FePt3 [P4/mmm, no. 123], under an applied pressure of 3 GPa | PW91 | net magnetization: 0.00 μB/atom; vs observed: Fe0.25Pt0.75 (alloy, Fm-3m) at ambient pressure: saturation moment per atom 0.94 μB (4.2 K, magnetization)
Y2CoMnO6 [P-6m2, no. 187] | r2SCAN | net magnetization: 0.70 μB/atom
L10 FeNi [P4/mmm, no. 123], uniaxial strain ∥ [110]: -3% | r2SCAN | net magnetization: 1.75 μB/atom; vs observed: unstrained FeNi (alloy, Fm-3m): saturation moment per atom 1.64 μB (magnetic induction)
FePt [R-3m] | PBE | net magnetization: 1.59 μB/atom; vs observed: FePt (L1_0, P4/mmm): saturation moment per atom 1.7 μB (approximate value, magnetometry)
rock-salt ErSb [Fm-3m, no. 225] | RPBE | net magnetization: 1.37 μB/atom
Mo3VTe8 [P-6m2, no. 187], +3% isotropic strain within the (0001) plane | LDA | net magnetization: 0.07 μB/atom
VReS3Se [P3m1], on the lattice of SnReS3Se | r2SCAN+rVV10 | net magnetization: 0.24 μB/atom
Fe3Co2Al8 [I-43m, no. 217] | PBE | net magnetization: 0.44 μB/atom
LaBiFe2O6 [R3, no. 146] | r2SCAN | net magnetization: 1.00 μB/atom
Fe2Co3Ni2 [I4mm], +2.4% uniaxial strain along [110] | PBE | net magnetization: 1.60 μB/atom
FePdAgIn [F-43m, no. 216], under an applied pressure of 2 GPa | AM05 | net magnetization: 0.79 μB/atom
VSeO4 [P2_1/c, no. 14], (010)-layered antiferromagnetic order | PBE0 | net magnetization: 0.00 μB/atom
ScFeGe [P-62m] | PBE | net magnetization: 0.59 μB/atom
Cr2F3Cl3, ultrathin sheet | r2SCAN | net magnetization: 0.75 μB/atom
GdPt5 [P6/mmm, no. 191] | PBEsol | net magnetization: 1.15 μB/atom
L12 Fe3Pt [Pm-3m] | PBE | net magnetization: 2.14 μB/atom; vs observed: saturation moment per atom 2.2 μB (Cu3Au (L1_2) type, ordered, extrapolated to 0 K, magnetization)